According to r2SCAN+rVV10, Rb5AgI4 [I4/mmm] has a net magnetic moment μ of 0.00 Bohr magnetons per atom.
At the r2SCAN+rVV10 level, an In4Sb3Se(102) slab [I-42m, no. 121] shows a work function of 4.05 eV.
At the HSE06 hybrid DFT level, chalcopyrite copper indium telluride (temperature: 300) shows a HSE06 BTE lattice thermal conductivity κ_L in the best-conducting direction at room temperature of 7.05 W/(m K), an orientation-averaged phonon thermal conductivity at room temperature excluding phonon-isotope scattering (BTE with the HSE06 hybrid functional) of 6.97 W/(m K), a 4-phonon scattering normalised by total scattering for heat-transporting modes at room temperature (phonon Boltzmann equation, HSE06 hybrid DFT) of 16.0 %, a Λ_50 at room temperature (phonon BTE, HSE06) of 131.1 nm, a κ_ph(300 K) along a from HSE06 Boltzmann transport calculations of 6.82 W/(m K) and a κ_lat along the b axis at room temperature from the phonon Boltzmann equation in HSE06 of 6.82 W/(m K). In experiments on CuInTe2 (I-42d), the thermal conductivity is 4.9 W/(m K) (chalcopyrite, 300 K).
According to r2SCAN meta-GGA, rock-salt barium polonide has a lattice thermal conductivity along the a axis at room temperature from the Boltzmann transport equation with r2SCAN of 5.60 W/(m K), a phonon thermal conductivity along b at room temperature from r²SCAN Boltzmann transport calculations of 5.60 W/(m K), a κ_L along c at room temperature (r2SCAN-BTE) of 5.60 W/(m K), a mean free path above which phonons carry half of the heat at room temperature (Boltzmann transport, r²SCAN) of 31.3 nm, a κ_L (avg., isotopically pure, 300 K, r2SCAN-BTE) of 5.61 W/(m K) and a 4ph scattering rate Γ_4ph normalised by the total rate for heat-carrying modes at room temperature (BTE with r2SCAN force constants) of 18.7 %.
According to r2SCAN meta-GGA, Pr2Er3Se6 [C2/m, no. 12] has a clean-limit coherence length (r2SCAN) of 2359 nm, a clean-limit London penetration depth (r2SCAN) of 56 nm, a λ_ep⟨(ħω)²⟩ with the r²SCAN functional of 83 meV² and a r2SCAN logarithmically averaged phonon energy ħω_log of 12.4 meV.
At the G0W0@r2SCAN, with spin-orbit coupling where it matters, averaged at 300 K, over all directions level, Zn2Ge3O8 [P4332, no. 212] shows an average effective mass of holes in one-shot GW of 3.28 m₀.
At the r2SCANh level, wurtz-stannite Li2CdGeO4 shows an ε_inf of 3.16, a frequency of the softest optical mode at the Brillouin-zone center of 73 1/cm and a maximum zone-center phonon frequency with LO-TO splitting of 818 1/cm.
According to r2SCAN+rVV10, rhombohedral lead metaniobate [R3m, no. 160] has a V/N of 13.4 Å3/atom. Measurements on it find a volume of 13.62 Å³/atom (diffraction).
At the r2SCAN+rVV10 level, an Ag2GeS3(100) slab [Cmc21, no. 36] shows a surface formation energy of 0.29 J/m2.
At the Boltzmann equation in the hybrid HSE06 level, CdPt3O6 [Cmmm, no. 65] (temperature: 300) shows an average κ_L at room temperature (HSE06, BTE) of 44.35 W/(m K), a κ_L along the lowest-κ direction at room temperature (HSE06, BTE) of 33.39 W/(m K), a max-to-min anisotropy ratio of the phonon thermal conductivity at room temperature from HSE06 BTE calculations of 1.72, a HSE06 mean relative line width of the phonon modes at room temperature from the Peierls-Boltzmann equation of 0.46 % and a relative coherence contribution to the lattice thermal conductivity at room temperature (BTE, HSE06) of 0.31 %.
According to HSE06 hybrid DFT, Y2ZrO5 [Pnma, no. 62] has a calculated E_g (direct) of 4.71 eV.
According to revTPSS, Zr3In [Pm-3m] has a formation enthalpy of -0.31 eV per atom.
According to r2SCAN meta-GGA, ZnAlSbTe [R3m] has an ε_∞ (r2SCAN) of 9.02.
According to Boltzmann equation in PBEsol, GaCrTeO6 [P42nm, no. 102] (temperature: 300) has an average fractional linewidth Γ/ω at room temperature from the phonon BTE with PBEsol force constants of 0.93 % and a relative contribution of phonon coherences to the lattice thermal conductivity at room temperature (BTE, PBEsol) of 1.60 %.
According to r2SCAN meta-GGA, Sm2Fe5Co12C [C2/m, no. 12] has a V/N of 12.8 Å3/atom.
According to r2SCAN+U, 4H-barium manganite [P63/mmc, no. 194] has a shear modulus of 83 GPa and a Young's modulus E of 206 GPa.
According to r2SCAN meta-GGA, a Nd2Pt3Sn5(100) slab [Cmc21, no. 36] has a surface formation energy of 0.86 J/m2.
According to r2SCAN, for the best-conducting or the mean polarisation, RhZn7 [Fm-3m, no. 225] has a lowest plasmon energy for the electric field along the most conductive direction or averaged over directions of 13.44 eV.
At the r2SCAN+D4 level, Ti3Te2 [I4/mmm, no. 139] shows a net magnetic moment μ of 0.00 Bohr magnetons per atom.
At the r2SCAN meta-GGA level, Zr2Rh3Pd3 [Pmmm, no. 47] shows a compression modulus of 204 GPa.
At the r2SCAN+rVV10 level, Ca2Pt2Zn [Immm, no. 71] shows a V/N of 20.6 Å3/atom.
At the r2SCAN meta-GGA level, the (321) surface of Fe5Ge2B [I4/mcm] shows a work function of 4.59 eV.
According to MPB, on r2SCAN+rVV10 with the gap of HSE06, Cd3In2Se6 [R3, no. 146] has a shortest wavelength with anomalous dispersion in a waveguide of 1039 nm.
According to r2SCAN meta-GGA, a Sc5OsZn4(11-23) slab [R-3m, no. 166] has a work function of 3.52 eV.